First-principles data

Calculations on WNb₆Pd (I4/mmm) with hybrid DFT (HSE06) yield a calculated band gap of 0.00 eV.

Calculations on wolframite-type ScNbO₄ (P2/c) with DD-r²SCANH yield a calculated band gap of 5.86 eV. Experimentally, it has a band gap of 4.8 eV (monoclinic wolframite-type, powder, UV-vis diffuse reflectance).